HSE06@PBE run on tetragonal HfZrSiGeO₈ [I4̄m2], (001) in-plane biaxial strain of +3.6% finished: theoretical electronic band gap = 6.34 eV
HSEsol run on SbGaAl2N4 [Pm] finished: theoretical electronic band gap = 0.58 eV
GW (G0W0 from PBE) run on hexagonal NaSnP [P6₃mc] finished: theoretical electronic band gap = 0.97 eV [expt.: band gap = 0.95 eV (powder, diffuse reflectance)]
WC run on quartz (silica) [P3₂21] finished: theoretical electronic band gap = 5.99 eV [expt.: band gap = 9.0 eV (quartz, approximate)]
PBE run on InAl3O6 [R3] finished: theoretical electronic band gap = 3.73 eV
r2SCAN run on trigonal CoNi₂Pd [P3m1], at the lattice parameters of CoNi₂Cu finished: theoretical electronic band gap = 0.00 eV
PBEsol run on Cd4HgSSe4 [R3m], at 2 GPa (remark: doubtful: the gap is so narrow that the bands may be crossed or inverted) finished: theoretical electronic band gap = 0.04 eV
PBEsol+D4 run on trigonal tellurium [P3₁21] finished: theoretical electronic band gap = 0.00 eV [expt.: band gap = 0.33 eV (hexagonal)]
HSE06 run on TiInO3 [R3c] finished: theoretical electronic band gap = 0.00 eV
PBEsol+U run on HgNiCl₄, two-dimensional (2D) nanosheet finished: theoretical electronic band gap = 2.47 eV
r2SCAN run on orthorhombic Ge₂Si [Cmcm] finished: theoretical electronic band gap = 0.45 eV
WC run on trigonal Ge₅Si₃ [P3m1], +3.6% [11̄00] uniaxial strain, lateral dimensions fixed finished: theoretical electronic band gap = 0.00 eV
GW (G0W0 from PBEsol) run on cubic sodium hydride [Fm3̄m], under biaxial strain of +2% in the (001) plane, other dimensions fixed finished: theoretical electronic band gap = 5.84 eV
r2SCAN run on Sc2AlGa2N5 [R3m] finished: theoretical electronic band gap = 1.78 eV
PBE run on molybdenum diselenide, two-dimensional (2D) nanosheet finished: theoretical electronic band gap = 1.58 eV
PBE run on orthorhombic Hf₄ZrC₂N₃ [Imm2], (001) in-plane biaxial strain of +3% finished: theoretical electronic band gap = 0.00 eV